DFT results

r²SCAN+U predicts that ordered CeI0.5Cl2.5 (Pm, No. 6) has a net magnetic moment μ of 0.25 μ_B/atom. r2SCAN meta-GGA predicts that V2Zn2Ga (Cmcm, No. 63) has a V 3d electron count per atom (filled states) of 4.0, an occupied V 3d band center relative to the Fermi level of -1.38 eV, a Zn 3d electron count per atom (filled states) of 10, an occupied Zn 3d band center relative to the Fermi level of -7.93 eV, a Ga 4s electron count per atom (filled states) of 1.3 and an occupied Ga 4s band center relative to the Fermi level of -7.06 eV. r2SCAN meta-GGA predicts that LaRuCu (Imma) has a Drude plasma energy ħΩ_p of 3.88 eV, an RMS Fermi velocity of 3.90 ×10⁵ m/s, a ρ0λ product of 13.4 ×10⁻¹⁶ Ω m², a lowest free-carrier plasma energy of 2.88 eV, a largest principal plasma frequency of 5.04 eV and a product of bulk resistivity and mean free path (ρ0λ) along the optimal axis of 8.43 ×10⁻¹⁶ Ω m². r²SCAN+rVV10 predicts that RbCd2PuCl8 (P-1, No. 2) has a plutonium site moment of 4.71 μ_B. r2SCAN meta-GGA gives Hf6Zn5In (Immm, No. 71) a reflectance at 450 nm of 52 %, a reflectance at 550 nm of 51 %, a reflectance at 633 nm of 54 % and a reflectance at 650 nm of 54 %. r²SCAN+rVV10 gives C12H20 (P-1, No. 2) an electron effective mass at 17° from the normal to the ab plane of 0.51 m₀, an effective electron mass along a direction 15° from [010] of 0.98 m₀ and an electron effective mass along a direction 16° from [100] of 1.9 m₀. r2SCAN meta-GGA predicts that RbPtO2 (Cmcm, No. 63) has an electron effective mass me* along the c direction of 5.8 m₀. r2SCAN meta-GGA gives MnNi5Sb (P4/mmm) a net magnetic moment μ of 0.79 μ_B/atom. r2SCAN meta-GGA gives NiCrTe3 (R-3, No. 148) a Ni 3d electron count per atom (filled states) of 8.7, an occupied Ni 3d band center relative to the Fermi level of -2.65 eV, a Cr 3d electron count per atom (filled states) of 4.9, an occupied Cr 3d band center relative to the Fermi level of -2.25 eV, a Te 5s electron count per atom (filled states) of 1.8 and an occupied Te 5s band center relative to the Fermi level of -11.55 eV. r2SCAN meta-GGA gives TmTiO3Cl (C2/m) an average electron effective mass of 5.80 m₀. r2SCAN meta-GGA predicts that the 99Ru Mössbauer spectrum of MnRuSi2 (Pmma) has a chemical isomer shift of Ru relative to ruthenium metal of -0.38 mm/s, an eQV_zz(Ru) of -0.04 mm/s, a principal EFG component Vzz at the Ru site of -0.52 ×10²¹ V/m² and an asymmetry parameter η of the Ru EFG tensor of 0.36. r²SCAN+rVV10 gives Ca4Y3ScTe8 (R-3m, No. 166) a saturation magnetic polarisation Js of 0.005 T and a spin polarization P at the Fermi energy of 2 %. r²SCAN+U+rVV10 shifted to the HSE06 gap predicts that RbMnTiCl6 (C2/c, No. 15) has a theoretical absorption edge offset above Eg of 0.26 eV, a direct absorption edge (α = 10 μm⁻¹) of 4.83 eV, a direct absorption coefficient at 589 nm of 0.00 per μm and a maximum theoretical PV efficiency for a 0.5-micrometer-thick absorber (direct absorption only) of 2.4 %. r2SCAN meta-GGA gives ZrNiRh2 (P4/mmm, No. 123) a closest Ni–Rh contact distance of 2.72 Å and a closest Zr–Rh contact distance of 2.72 Å. HSE06 hybrid DFT predicts that GaNpO4(OH)2 (P-1, No. 2) has a theoretical direct band gap of 2.96 eV, a theoretical energy gap including spin-orbit interaction of 2.70 eV and a theoretical minimum vertical band gap in the presence of SOC of 2.70 eV. r2SCAN meta-GGA gives elpasolite Cs2KYF6 a mean Cs Bader volume of 36.8 Å³, a mean K Bader volume of 18.1 Å³, a mean Y Bader volume of 12.0 Å³ and a mean F Bader volume of 17.7 Å³. r²SCAN+rVV10 predicts that bismuth trifluoride (Imm2, No. 44) has a Bi 6s electron count per atom (filled states) of 1.8, a DOS-weighted average of E − E_VBM over occupied Bi 6s states of -6.79 eV, a Bi 6p electron count per atom (filled states) of 1.0, a DOS-weighted average of E − E_VBM over occupied Bi 6p states of -3.53 eV, a F 2p electron count per atom (filled states) of 5.6 and a DOS-weighted average of E − E_VBM over occupied F 2p states of -2.31 eV. r²SCAN+U+rVV10 predicts that RbAgCoBr4 (P21/m, No. 11) has a net magnetic moment μ of 0.00 μ_B/atom. r2SCAN meta-GGA gives Ti6InSb (Pm-3, No. 200) a d(log moment)/d(log volume) of 0.42 and a bulk modulus −V(∂P/∂V) of 114 GPa. r²SCAN+U shifted to the HSE06 gap gives V5O12 (C2, No. 5) a refractive index in the long-wavelength limit of 2.14, a high-frequency dielectric constant of 4.56, an optical constant n at 589 nm of 2.23, a long-wavelength Δn of 0.120, a Δn(589 nm) of 0.141 and a reciprocal dispersive power of 16. r2SCAN meta-GGA gives Rh2PdPt (P4mm, No. 99) a Drude plasma energy ħΩ_p of 6.59 eV, an RMS Fermi velocity of 3.97 ×10⁵ m/s, a ρ0λ product of 5.14 ×10⁻¹⁶ Ω m², a lowest free-carrier plasma energy of 5.91 eV, a largest principal plasma frequency of 6.91 eV and a product of bulk resistivity and mean free path (ρ0λ) along the optimal axis of 4.63 ×10⁻¹⁶ Ω m². r²SCAN+U predicts that strontium cobaltite (Pna21, No. 33) has a volume per atom of 12.2 A^3/atom. Measurements on SrCoO3 (Pm-3m) find a volume of 11.23 Å³/atom (diffraction). r2SCAN meta-GGA gives Zr4RhPt (I422, No. 97) an interband imaginary permittivity ε″ at 0.5 eV of 93, an interband imaginary permittivity ε″ at 0.75 eV of 71, an interband imaginary permittivity ε″ at 1 eV of 41, an interband imaginary permittivity ε″ at 1.25 eV of 35, an interband imaginary permittivity ε″ at 1.5 eV of 32 and an interband imaginary permittivity ε″ at 2 eV of 23. r2SCAN meta-GGA gives Y4In5 (P63/mcm, No. 193) a hyperbolic bandwidth of 0.00 eV and a ⟨ε2^inter⟩ (800–2500 nm) of 47. r2SCAN meta-GGA gives La4Ag2InGa (R-3m) a net magnetic moment μ of 0.08 μ_B/atom. r2SCAN meta-GGA gives Hf5Sn3 (P63/mcm) an average Bader charge of Hf of 1.03 e and an average Bader charge of Sn of -1.71 e. HSE06 hybrid DFT gives Ag2BiAsTe4 (P2/m, No. 10) a theoretical energy gap including spin-orbit interaction of 0.00 eV. r2SCAN meta-GGA predicts that CoRhGa2 (P4/mmm, No. 123) has a largest sphere-integrated spin magnetic moment of 1.26 μ_B. r2SCAN meta-GGA gives Sr2Cu15Zn2 (R-3m, No. 166) a ratio of absorption cross-section to particle volume for a small sphere suspended in water at wavelengths of 400 to 700 nm of 23 μm²/μm³ and a ratio of absorption cross-section to particle volume for a small sphere suspended in water at wavelengths of 700 to 1350 nm of 2.3 μm²/μm³. r²SCAN+U+rVV10 predicts that Li2MnI4 (I-42m, No. 121) has a magnitude of the Mn quadrupole coupling constant of 15.3 MHz, a highest ν_NQR(Mn) of 4.58 MHz, a principal EFG component Vzz at the I site of 17.0 ×10²¹ V/m², an asymmetry parameter η of the I EFG tensor of 0.99, a magnitude of the I quadrupole coupling constant of 283 MHz and a highest ν_NQR(I) of 74.9 MHz. GW (G0W0 from r²SCAN) gives Bi2Ge2S5 (P-3m1, No. 164) a theoretical direct band gap of 1.07 eV, a VBM quasiparticle weight Z of 0.76, a quasiparticle residue at the bottom of the conduction band of 0.78, a theoretical energy gap including spin-orbit interaction of 0.66 eV and a theoretical minimum vertical band gap in the presence of SOC of 0.76 eV. r2SCAN meta-GGA gives HoMgSn (I4/mmm, No. 139) an average Bader charge of Ho of 1.42 e, an average Bader charge of Mg of 1.17 e and an average Bader charge of Sn of -2.55 e.